{"formula": "CaMn2F6", "sg": "P42/mnm", "xc": "r²SCAN", "modulus of rigidity (G) [GPa]": 27, "E [GPa]": 74}
{"formula": "SrCu2GeSe4", "sg": "Ama2, #40", "xc": "DD-r²SCANH with spin-orbit coupling", "offset of the lowest direct gap above the band gap computed with DD-r²SCANH [eV]": 0.14}
{"formula": "GdV2O4 (gadolinium vanadium oxide)", "sg": "I41/amd, #141", "case": "(112) face", "xc": "r²SCAN", "surface energy σ [J/m2]": 1.6}
{"formula": "ordered Cs0.75Na0.25O2", "sg": "I-42m, #121", "xc": "r²SCAN+rVV10", "ρ_calc [g/cc]": 3.71, "signed distance to the hull of all other phases (positive above) [meV per atom]": 46, "E_coh [eV atom⁻¹]": 3.13}
{"formula": "Zr2CN", "sg": "R-3m, #166", "case": "(10-14) face", "xc": "r²SCAN", "surface energy σ [J/m2]": 1.6}
{"formula": "Nb5Ge3B", "sg": "P63/mcm, #193", "case": "(0001) face", "xc": "the study of adsorption in HSE06+D4 (starting from r²SCAN's structures)", "ΔE_ads of N (HSE06-D4) [eV]": -1.91}
{"formula": "TbH2Br", "sg": "R-3m, #166", "xc": "r²SCAN+rVV10", "atomic volume [Å³ per atom]": 16}
{"formula": "ordered AgGaSe0.5S1.5", "sg": "C2, #5", "xc": "DD-RSH-CAM with spin-orbit coupling", "calculated band gap Eg [eV]": 2.5}
{"formula": "AgZn2GaO4 (silver zinc gallium oxide)", "sg": "I-42m, #121", "case": "(101) face", "xc": "r²SCAN", "adsorption energy of CO at a cation site [eV]": -1.02}
{"formula": "BaSb2O(BO3)2", "sg": "P63/m, #176", "xc": "r²SCAN+rVV10", "atomic volume [Å³ per atom]": 14}
{"formula": "AlVO4 (aluminum vanadium oxide)", "sg": "P-1, #2", "case": "(01-1) face", "xc": "r²SCAN", "valence band maximum below the vacuum level [eV]": 7.2}
{"formula": "TiNb4In", "sg": "Cm", "xc": "r²SCAN", "calculated band gap Eg [eV]": 0.0}
{"formula": "Mg7NbO6(O2)5", "sg": "R3, #146", "xc": "HSE06", "calculated band gap Eg [eV]": 3.3}
{"formula": "AlB2-type YSi2", "case": "(10-11) face", "xc": "r²SCAN", "H adsorption energy (r2SCAN) [eV]": -0.01}
{"formula": "Sc2Ge (scandium germanide)", "sg": "Pnma, #62", "case": "(103) face", "xc": "r²SCAN+rVV10", "work function Φ [eV]": 3.5}
{"formula": "LuAl3C3 (lutetium aluminum carbide)", "sg": "P63/mmc, #194", "xc": "r²SCAN", "ΔHf [eV atom⁻¹]": -0.5}
{"formula": "Nb-Ni-Al compound NbNiAl", "sg": "Amm2, #38", "case": "(010) face", "xc": "r²SCAN", "surface energy σ [J/m2]": 2.4}
{"formula": "wurtzite GaN", "sg": "P63mc", "xc": "r²SCAN", "flatness of the crystal's equilibrium form": 1, "fractional area of the dominant set of symmetry-equivalent faces on the Wulff polyhedron [%]": 38, "surface energy weighted by Wulff facet area fractions [J/m2]": 2.135, "formation energy ΔEf for a 5 nm crystallite [eV atom⁻¹]": -0.458}
{"formula": "Ta-Mn-Pt compound TaMnPt2", "sg": "P4/mmm, #123", "xc": "r²SCAN", "atomic volume [Å³ per atom]": 15}
{"formula": "KCu2NbS4", "sg": "Ama2", "case": "neutral Cu vacancy", "xc": "r²SCAN", "total magnetic moment change ΔM upon vacancy formation [μB]": 0.00}
{"formula": "MnNbOF5·4H2O", "sg": "P21, #4", "xc": "r²SCAN+U+rVV10", "minimum anti-site pair energy [eV]": 2.39}
{"formula": "alpha-MnMoO4", "sg": "C2/m", "xc": "HSE06", "calculated direct band gap [eV]": 3.24, "calculated E_gap with SO coupling [eV]": 3.21}
{"formula": "tetragonal BaO2", "sg": "I4/mmm, #139", "case": "(110) face", "xc": "the study of adsorption in HSE06+D4 (starting from r²SCAN's structures)", "ΔE_ads of F (HSE06-D4) [eV]": 0.54}
{"formula": "ordered In0.25Ga0.75N", "sg": "Cm, #8", "experiment": "In0.25Ga0.75N (alloy, P63mc): band gap 2.55 eV (film, 105 nm, 295 K, optical transmission)", "xc": "HSE06", "calculated direct band gap [eV]": 2.22, "calculated E_gap with SO coupling [eV]": 2.22}